Computed values

## strontium magnesium gold silicide (SrMgAu2Si2) (P-3m1)
HSE06 results
elastic constant C33: 86.14 GPa
elastic constant C44: 32.62 GPa
Poisson's ratio (Hill average): 0.274
longitudinal speed of sound in a polycrystal: 4.170 km/s
transverse speed of sound in a polycrystal: 2.329 km/s
elastic Debye temperature: 283.0 K

## titanium cadmium nitride (Ti2CdN) (Cmcm)
PBEsol results
density of states within about 0.2 eV of the Fermi level: 0.692 states/eV per atom
shear modulus (Hill average): 64.37 GPa
Young's modulus (Hill average): 167.7 GPa
Poisson's ratio (Hill average): 0.303
longitudinal speed of sound in a polycrystal: 5.828 km/s
transverse speed of sound in a polycrystal: 3.099 km/s

## MoGeSi (C2/c)
PBEsol results
remark: without LO-TO splitting
highest zone-center phonon frequency: 376 cm⁻¹

## gallium telluride (Ga2Te5) (I4/m)
r²SCAN results
bulk modulus: 19 GPa

## cesium rubidium iridium telluride (CsRb2Ir3Te6) (Cm)
r²SCAN results
remark: doubtful
hole mass (harmonic mean over directions): 1.185 m_e

## IrAgSn4 (P4/mmm)
HSE06 results
remark: doubtful: it includes the strain energy of another functional's geometry
formation energy: -0.1 eV per atom

## lead telluride (PbTe3) (P4/mmm)
r²SCAN results
density: 7.261 g/cm³
mean distance to the nearest neighbour: 3.208 Å
lattice constant a: 4.537 Å
lattice constant c: 6.555 Å
mean distance from the Pb site to its 6 nearest neighbours: 3.231 Å

## intermetallic Sc3CoAl3Sn2 (P-62m), on the lattice of Sc3CoAl3Ge2
PBEsol results
density of states within about 0.2 eV of the Fermi level: 0.298 states/eV per atom

## intermetallic La2CaAl (P4/mmm)
HSE06 results
remark: doubtful: it includes the strain energy of another functional's geometry
formation energy: -0.2 eV per atom

## platinum phosphide (PtP2) (Pa-3), on the lattice of PtAs2
HSE06 results
computed band gap: 0.9 eV

## YCuP (P-6m2)
HISS results
bulk modulus: 116 GPa

## B1 MgO, +0.5% uniaxial strain along [111]
PBEsol results
volume: 9 Å³ per atom
experimental value: unstrained MgO (Fm-3m): volume = 9.31 Å³/atom (296 K, diffraction)